{"compound": "trigonal Pb2CdTe3", "space_group": "P-3m1, no. 164", "method": "mBJ", "remark": "doubtful", "m_e* [m_0]": 0.21}
{"compound": "tetragonal Sr2ZnN2", "space_group": "I4/mmm, no. 139", "method": "mBJ", "m_e* [m_0]": 0.46}
{"compound": "trigonal ScYAlN3", "space_group": "P3m1, no. 156", "method": "PBEsol", "remark": "doubtful: the gap is so narrow that the bands may be inverted", "m_e* [m_0]": 0.27}
{"compound": "trigonal ordered Ge0.25Si0.75", "space_group": "P3m1, no. 156", "method": "AM05", "m_e* [m_0]": 0.28}
{"compound": "rhombohedral BeZnSe2", "space_group": "R3m, no. 160", "system": "+1.5% biaxial strain in (0001), no Poisson relaxation", "method": "PBEsol", "m_e* [m_0]": 0.15}
{"compound": "Ga2AlN3", "space_group": "P3m1", "method": "PBE", "m_e* [m_0]": 0.19}
{"compound": "wurtzite BP", "method": "PBEsol", "m_e* [m_0]": 0.34, "measured": "BP (zincblende, F-43m): electron mass = 0.67 m_e (300 K)"}
{"compound": "trigonal ordered Mg0.5Zn0.5O", "space_group": "P3m1, no. 156", "system": "+4.5% uniaxial deformation along [0001], cell otherwise fixed", "method": "PBEsol", "m_e* [m_0]": 0.24}
{"compound": "rock-salt RbI", "system": "at a pressure of 4 GPa", "method": "PBE", "m_e* [m_0]": 0.48, "measured": "RbI (Fm-3m) at ambient pressure: electron mass = 0.365 mₑ (the bare band mass, the polaron's being 0.72)"}
{"compound": "zinc-blende CdSe", "space_group": "F-43m, no. 216", "system": "-2.4% axial strain in the [001] direction", "method": "PW91", "m_e* [m_0]": 0.05, "measured": "CdSe (F-43m): electron mass = 0.119 m_e (film, doped, 10.5 nm, 4.2 K, cyclotron resonance)"}
{"compound": "tetragonal KNaTe", "space_group": "P4/nmm, no. 129", "method": "LDA", "m_e* [m_0]": 0.21}
{"compound": "TiSiO4", "space_group": "Cmmm", "method": "PBE", "m_e* [m_0]": 0.83}
{"compound": "trigonal YGaN2", "space_group": "P3m1, no. 156", "system": "-3% biaxial strain in (0001), no Poisson relaxation", "method": "PBE", "m_e* [m_0]": 0.16}
{"compound": "rhombohedral ZnGeN2", "space_group": "R-3m, no. 166", "method": "PBEsol", "m_e* [m_0]": 0.43}
{"compound": "TlYSe2", "space_group": "I4/mcm", "method": "r2SCAN", "m_e* [m_0]": 0.38}
{"compound": "rhombohedral NaTaN2", "space_group": "R-3m, no. 166", "method": "PBE", "m_e* [m_0]": 0.63}